Computed values

Crystal, Symmetry, System, Method, Remark, Result, experiment
CaGdLuO4, Imma, -, r²SCAN, -, magnetic moment 0.00 μB per atom, -
orthorhombic NdAlO3 (neodymium aluminum oxide), "Imma, #74", -, r²SCAN, -, volume per atom 10.6 A^3/atom, NdAlO3 (R-3c): volume 10.69 Å³/atom (diffraction)
orthorhombic SnZnCu2Se2S2, "Fmm2, #42", -, r²SCAN, -, volume per atom 21.4 A^3/atom, -
BaY2Te4, Pnma, -, r2SCAN+rVV10, -, theoretical density 5.54 g/cm³; energy above the lowest-energy combination of other phases -42 meV/atom; E_coh per atom 4.84 eV per atom, -
rhombohedral Cd3BO3N, "R3m, #160", -, r²SCAN, -, magnetic moment 0.00 μB per atom, -
ThNi2Ge2, I4/mmm, (103) surface, RPBE, -, ΔE_N (RPBE) -0.52 eV, -
alpha-Ta3Ge, -, -, r²SCAN, -, volume per atom 17.2 A^3/atom, -
hexagonal Ga3Zr6Sc2C4Cl, "P-6m2, #187", -, r²SCAN, -, theoretical density 5.79 g/cm³; energy above the lowest-energy combination of other phases 45 meV/atom; E_coh per atom 6.13 eV per atom; DOS at EF 0.33 per eV per atom, -
Cs2HgSe, Fm-3m, -, r2SCAN+rVV10, -, incompressibility 18 GPa, -
ThFe5, P6/mmm, -, r²SCAN, -, volume per atom 15.3 A^3/atom, volume 15.34 Å³/atom (diffraction)
tetragonal Cu2SrSiSe4, "I-42m, #121", -, r²SCAN, -, calculated smallest direct gap 1.20 eV, -
cubic MgInF3 (magnesium indium fluoride), "Pm-3m, #221", -, G0W0@r2SCAN, -, calculated G₀W₀ quasiparticle band gap 5.17 eV, -
cubic intermetallic Sr5Rh6Ga6, "Im-3m, #229", -, r²SCAN, -, modulus of elasticity in shear 31 GPa; Young's modulus (Y) 82 GPa, -
CaGaAlSi, P3m1, -, r²SCAN, -, incompressibility 58 GPa, -
Au2In3, P63/mmc, temperature: 1200, "PET-MAD, by classical dynamics at 300 K", -, linear thermal expansion coefficient at 300 K from molecular dynamics with a universal interatomic potential 23.3 ppm/°C, -
hexagonal AuScO2 (gold scandium oxide), "P63/mmc, #194", -, "the study of doping limits (r2SCAN, against HSE06's band edges)", -, p-type Fermi level limit above Ev -1.39 eV; n-type doping limit below the CBM 1.93 eV, -
tetragonal V2Y2Si3O12, "I41/acd, #142", "ion: Cu, by: interstitial, directions: 1", "a search for hops corrected in HSE06 (with a learned potential, which alone relaxed some or all structures)", -, lowest barrier to long-range interstitial Cu migration with the HSE06 hybrid functional 3.94 eV, -
NaSr3SbO6, R-3c, interstitial Na, BEEF-vdW, -, interstitial sodium binding energy -2.28 eV; insertion voltage V_ins (one Na atom added) -2.28 V; ΔV on adding one Na atom 16.4 Å^3; change in total cell magnetisation on addition of one sodium atom 0.00 Bohr magnetons; onset potential for sodium insertion -2.28 V, -
rhombohedral Sc3HfC2 (scandium hafnium carbide), "R-3m, #166", -, r²SCAN, the magnetic order is undecided, site magnetic moment (max.) 0.51 Bohr magnetons; volume magnetization μ0M 0.00 T; magnitude of the spin polarisation P at the Fermi energy 0.00 %; ferromagnetic stabilization energy relative to the lowest competing magnetic order 0.0 meV per magnetic atom, -
trigonal BaPbCdF6 (barium lead cadmium fluoride), "P3m1, #156", "element: F, temperature: 800, vacancies: 0", "PET-MAD corrected by r2SCAN+U, by classical dynamics", -, "log₁₀ D*_F (800 K, perfect crystal, MD with DFT-corrected potential, value or upper limit) -5.17 cm²/s; base-10 logarithm of the partial ionic conductivity of fluorine at 800 K with no defects introduced (value or upper bound) 0.08 log₁₀ of S/cm; Arrhenius activation energy of fluorine diffusivity in the pristine bulk crystal from MD simulations using a DFT-corrected machine-learning potential 0.34 eV", -
monoclinic V6RuUCu4O24, "P21/c, #14", -, r2SCAN+U+rVV10, -, magnetic moment 0.00 μB per atom, -
tetragonal Hg2CdZnS4 (mercury cadmium zinc sulfide), "P-4, #81", -, r²SCAN, -, calculated band gap 0.61 eV, -
triclinic Li2Al2VO5 (lithium aluminum vanadium oxide), "P-1, #2", "neutral vanadium vacancy, under vanadium-rich conditions", r²SCAN, -, E_form -0.30 eV, -
orthorhombic intermetallic La12ZrPd12Sn11, "Amm2, #38", hydrogen interstitial defect, r²SCAN, -, interstitial hydrogen binding energy 0.92 eV; ΔV on adding one H atom 2.1 Å^3; change in total cell magnetisation on addition of one hydrogen atom -0.97 Bohr magnetons, -